Within r2SCAN, Ba3HfSn2O9 (space group P-3m1) is found to have a phonon frequency ω of the mode with the highest Raman intensity of 783 cm^-1, a percentage of the total Raman spectral area in the strongest line of 47, a scattering efficiency of the strongest Raman-active phonon of 40 ×10⁻⁹ per cm per sr, a combined scattering efficiency of all Raman-active modes of 85 ×10⁻⁹ per cm per sr and an average electronic dielectric constant of 4.24.
Within r2SCAN, Cu2O (space group #141) (300 K) is found to have a κL along a of 3.4 W/(m·K), a b-direction phonon thermal conductivity kph of 3.4 W/(m·K) and a κL along c of 0.89 W/(m·K). As measured, Cu2O (Pn-3m) has a thermal conductivity of 5 W/(m K) (300 K). As measured, Cu2O (cuprite, Pn-3m) has a thermal conductivity of 5.58 W/(m K) (299 K).
Electrons in Mg3ZnSe4 (space group P-43m) was studied in HSE06 + SOC, where its Seebeck coefficient α for a doping density of 1e+18/cm³ at 900 K equals -427 uV/K, its Seebeck coefficient α for a doping density of 1e+19/cm³ at 900 K equals -236 uV/K and its Seebeck coefficient α for a doping density of 1e+20/cm³ at 900 K equals -86 uV/K.
ordered Mg0.5Zn0.5Te (space group #156) was studied in r2SCAN and r2SCAN+rVV10 (remark: signs depend on the cell's orientation), where its electro-optic coefficient r33 equals -2.61 pm/V, its electro-optic coefficient r22 equals 1.89 pm/V, its electro-optic coefficient r13 equals 1.43 pm/V and its electro-optic coefficient r51 equals 1.19 pm/V.
Mn5CrO8 (space group #12) (300 K) was studied in r2SCAN+U, where its κ_lat equals 13 W/(m·K), its lattice thermal conductivity κ_pure of isotopically pure material equals 13 W/(m·K), its κ_lat (grain size 100 nm) equals 7.5 W/(m·K), its lattice thermal diffusivity (D_lat) equals 4.4 mm²/s, its ρc_v equals 2.86 MJ/(m³ K) and its anharmonic phonon line width in % of frequency (heat-capacity-weighted average) equals 1.5.
cristobalite-type BPO4 was studied in r2SCAN, where its percent a-axis strain at 1% volumetric strain equals 0.46 and its percent expansion of the c axis for 1% volume expansion equals 0.07.
Within r2SCAN+U, Fe2TiO4 (space group C2/c) is found to have a Fe phonon band center of 191 cm^-1, a Ti phonon band center of 287 cm^-1 and an O phonon band center of 424 cm^-1.
C6H15NO8 (space group #4) was studied in r2SCAN+rVV10 and r2SCAN, where its phonon frequency ω of the mode with the highest Raman intensity equals 3087 cm^-1, its percentage of the total Raman spectral area in the strongest line equals 9, its scattering efficiency of the strongest Raman-active phonon equals 40 ×10⁻⁹ per cm per sr, its combined scattering efficiency of all Raman-active modes equals 450 ×10⁻⁹ per cm per sr and its average electronic dielectric constant equals 2.40.
Within HSE06 + SOC, electrons in ZrO2 (space group P42/nmc) is found to have a maximum S²σ/τ at 600 K for abs(S) ≥ 100 μV/K of 14 ×10¹⁰ W/(m K² s).
Within r2SCAN, Er2CdS4 (space group #227) (600 K) is found to have a frequency at which the normalised accumulated lattice thermal conductivity reaches 50% of 27 cm^-1 and a frequency at which the normalised accumulated lattice thermal conductivity reaches 90% of 90 cm^-1.
Within HSE06 + SOC, electrons in Mg2GeO4 (space group Fd-3m) is found to have a Seebeck coefficient α for a doping density of 1e+18/cm³ at 900 K of -501 uV/K, a Seebeck coefficient α for a doping density of 1e+19/cm³ at 900 K of -306 uV/K and a Seebeck coefficient α for a doping density of 1e+20/cm³ at 900 K of -131 uV/K.
Within r2SCAN, alpha-NaAlO2 (space group R-3m) is found to have an average volume per atom of 9 Å3/atom.
AgBiOF2 (space group #63) was studied in r2SCAN, where its total (electronic + ionic) dielectric constant equals 23.
Within r2SCAN, La2ZrS5 (space group #62) is found to have an average longitudinal optical (LO) phonon energy of 34 meV.
Within r2SCAN, Tl2Te3O7 (space group #2) (300 K) is found to have a frequency at which the normalised accumulated lattice thermal conductivity reaches 50% of 40 cm^-1 and a frequency at which the normalised accumulated lattice thermal conductivity reaches 90% of 406 cm^-1.
Bi3(Se2O5)(SeO3)3F (space group P21) was studied in r2SCAN, where its ε∞ equals 3.89, its ε0 − ε∞ equals 11.3, its optical refractive index equals 1.97, its optical anisotropy Δn equals 0.061, its sub-gap reflectivity R equals 0.107 and its electronic polarizability equals 44.0 Å³ per formula unit.
InAlS3 (space group #36) was studied in r2SCAN and r2SCAN+rVV10, where its ε∞ equals 5.99, its ε0 − ε∞ equals 5.28, its optical refractive index equals 2.45, its optical anisotropy Δn equals 0.407, its sub-gap reflectivity R equals 0.176 and its electronic polarizability equals 15.6 Å³ per formula unit.
Within r2SCAN+rVV10 and r2SCAN, ordered In0.875Al0.125Sb (space group #216) (remark: signs depend on the cell's orientation) is found to have a piezoelectric stress coefficient e14 of 0.13 C/m2.
NiAs-type MgSe (space group #194) (300 K) was studied in r2SCAN, where its third-order force as a percentage of the second-order force for classical thermal displacements equals 18, its % of heat-carrying phonon scattering from 4ph processes equals 9 and its percentage contribution of tunneling to thermal conductivity equals 3.
YTiGe (space group #139) was studied in r2SCAN (remark: without LO-TO splitting), where its highest-frequency Γ mode without LO–TO splitting equals 251 cm^-1.
Within r2SCAN+U+rVV10 and HSE06, RbMnBr3 (space group #185) is found to have a strongest infrared line wavenumber of 191 cm^-1, an integrated intensity of the strongest infrared absorption band of 190 km/mol, an infrared intensity sum of 480 km/mol and a highest infrared-active longitudinal optical mode frequency of 218 cm^-1.
ilmenite-type ZnGeO3 (space group #148) (600 K) was studied in r2SCAN, where its κL along a equals 5.2 W/(m·K), its b-direction phonon thermal conductivity kph equals 5.2 W/(m·K) and its κL along c equals 3.5 W/(m·K).
LiH2PO3 (space group Pna21) was studied in HSE06, where its ε∞ equals 2.29, its optical refractive index equals 1.51, its optical anisotropy Δn equals 0.019, its sub-gap reflectivity R equals 0.042 and its electronic polarizability equals 5.14 Å³ per formula unit. Measurements on LiH2PO3 (phase not stated) find a refractive index of 1.571 (single crystal, at 1060 nm, greatest principal value).
Within r2SCAN, Zn2MnPd2O8 (space group C2/m) is found to have a dNN(Mn–O) of 1.88 angstrom, a dNN(Zn–O) of 1.93 angstrom and a dNN(Pd–O) of 1.96 angstrom.